Calculated properties

crystal	symmetry	system	functional	remark	result	measured
trigonal divanadium nitride	No. 164	on the lattice of Ta2N	DFT (LDA)	-	wavenumber of the lowest-lying optical phonon at the Brillouin zone centre (negative if imaginary) 203.8 cm⁻¹	-
hexagonal Cr2 Sb1 Te1	No. 187	+2.4% biaxial strain in the (0001) plane	AM05	-	N(E) within ~0.2 eV of EF 0.599 states/eV per atom; mean magnitude of the group velocity on the Fermi surface 4.134 10⁵ m/s; spin polarization around the Fermi energy 31.07 %; largest local magnetic moment (spin contribution) 2.911 μ_B; E(ε) − E(0) 10.81 meV per atom; mean in-plane normal stress in the tension-positive convention 3.517 GPa	-
monoclinic As1 S10 Sb1 Ta2	No. 6	at 10 GPa	DFT-PBE	-	N(E) within ~0.4 eV of EF 0.276 states/eV per atom	-
ZrSiC2	R3m	-	DFT-r2SCAN	-	wavenumber of the lowest-lying optical phonon at the Brillouin zone centre (negative if imaginary) 143.9 cm⁻¹; ε∞ (isotropic average) 12.36; static refractive index n(0) averaged over directions 3.515	-
beta-trisilicon tetranitride	-	at 6 GPa	DFT-PBE	-	V/N 10.4 A^3/atom	Si3N4 (P63/m) at ambient pressure: volume = 10.39 Å³/atom (150 K, diffraction)
Cs2S3	Cmc21	-	DFT-PBEsol	-	electron band mass 0.65 m₀	-
3C-carborundum	-	at 5 GPa	DFT-PBE	-	V/N 10.3 A^3/atom	SiC (F-43m) at ambient pressure: volume = 10.35 Å³/atom (diffraction)
rhombohedral B5 N6 Sc1	No. 155	at 1.5 GPa	PBE+D3(BJ)	-	V/N 9.1 A^3/atom	-
rhombohedral ordered Ga0.5Al0.5N	No. 160	+2% biaxial strain in the (11-20) plane	DFT-PBEsol	-	E(ε) − E(0) 11.38 meV per atom; mean in-plane normal stress in the tension-positive convention 8.162 GPa	-
gallium monosulfide	-	free-standing 2D crystal	HSE06@PBE	-	calculated energy band gap 3.27 eV	-
NiAs-type ScTe	P63/mmc	+3% biaxial strain in the (0001) plane	SCAN	doubtful	mean magnitude of the group velocity on the Fermi surface 3.773 10⁵ m/s	-
KI	Fm-3m	-1% uniaxial strain along [110]	PET-MAD-S 1.6 (machine-learned potential)	-	E(ε) − E(0) 0.181 meV per atom; tension-positive uniaxial stress -0.134 GPa	-
monoclinic silicon(IV) oxide	No. 5	-2% biaxial strain in the (001) plane	CHGNet 0.3.0+D3(BJ) (machine-learned potential)	-	V/N 16.6 A^3/atom	unstrained SiO2 (P3221): volume = 12.55 Å³/atom (diffraction)
TeO2	P42/mnm	-	SevenNet-l3i5 (machine-learned potential)	-	V/N 14.8 A^3/atom	volume = 14.50 Å³/atom (diffraction)
tetragonal Al1 La2 O6 Sc1	No. 123	at 4 GPa	DFT-PBE	-	electron band mass 0.63 m₀	-
cubic ordered Ge0.125Si0.875	No. 215	-2.25% biaxial strain in the (001) plane	DFT-PBE	-	V/N 20.2 A^3/atom	-